GGA-PBEsol predicts that LiIrGa$_{2}$ (space group #225) has a density of states within about 0.2 eV of the Fermi energy of 0.386 states/eV per atom, an average Fermi velocity of 8.172 10⁵ m/s, a Hill shear modulus of 44.58 GPa, an aggregate Young's modulus Y (VRH) of 121.1 GPa, a C$_{11}$ of 161.9 GPa and a C$_{12}$ of 131.7 GPa.
r²SCAN predicts that MgSiAs$_{2}$O$_{8}$ (space group #38) (+2% uniaxial strain along [010], other dimensions held) has a strain energy E$_{s}$ of 3.675 meV atom⁻¹ and an applied uniaxial stress (σ > 0 for tension) of 5.677 GPa.
GGA-PBE gives Li4MnCo3O8 (space group R-3m) (-3% biaxial strain in the (0001) plane, other dimensions held) (remark: doubtful) a density of states within about 0.4 eV of the Fermi energy of 0.268 states/eV per atom.
r²SCAN predicts that Sb$_{2}$Ti$_{2}$O$_{7}$ (space group #227) (on the lattice of Sb2Sn2O7) has an average electron effective mass of 0.73 m_0.
HSEsol predicts that NiAs-type CrTe (space group #194) has a calculated electronic band gap of 0.00 eV. When it is measured, the band gap is 0 eV (B8_1 (NiAs type), metallic, no gap).
LDA gives CaZnSSe (space group #156) a lowest optical-branch frequency at the BZ center (negative for an imaginary mode) of -30.83 cm-1, a ⟨ε$_{∞}$⟩ of 5.408 and a mean long-wavelength refractive index of 2.326.
GGA-PBEsol gives HfO2 (space group C2/m) a heat of formation of -3.55 eV atom⁻¹. Measurements on HfO2 (phase not stated) find a formation enthalpy of -1113 kJ/mol (298 K).
GGA-PBE predicts that CuZn$_{3}$O$_{4}$ (space group #6) has a density of states within about 0.2 eV of the Fermi energy of 0.573 states/eV per atom.
SevenNet-l3i5 (machine-learned potential) predicts that Sc$_{2}$Ga$_{2}$SbN$_{5}$ (space group #119) has a lowest optical-branch frequency at the BZ center (negative for an imaginary mode) of 24.00 cm-1.
GGA-PBE gives wurtzite AlAs (space group P63mc) (+1% biaxial strain in the (0001) plane) (remark: without LO-TO splitting) a highest-frequency Γ mode without LO–TO splitting of 345 cm-1. When unstrained AlAs (zinc blende, F-43m) is measured, the highest zone-centre phonon is 363 cm⁻¹ (Raman).
GGA-PBEsol predicts that Ta2Nb4CN2 (space group C2) has a density of states within about 0.2 eV of the Fermi energy of 0.321 states/eV per atom.
GGA-PBEsol predicts that AgAuSe (space group Cmcm) (remark: without LO-TO splitting) has a highest-frequency Γ mode without LO–TO splitting of 210 cm-1.
PET-OMat-S (machine-learned potential) gives Bi$_{2}$FeAlO$_{6}$ (space group #146) (remark: not the ground state) a C$_{44}$ of 47.71 GPa.
MACE-MPA-0+D3(BJ) (machine-learned potential) predicts that Si$_{3}$CO$_{8}$ (space group #12) (remark: without LO-TO splitting) has a highest-frequency Γ mode without LO–TO splitting of 994 cm-1.
GGA-PBEsol predicts that a sheet of ZrSnSe$_{4}$ has an electron work function of 5.88 eV.
GGA-PBEsol gives orthorhombic perovskite ScAlO$_{3}$ (-3% uniaxial strain along [001]) a longest Al bond length in the first coordination shell of 1.928 angstrom and an average lateral strain of 0.858 %.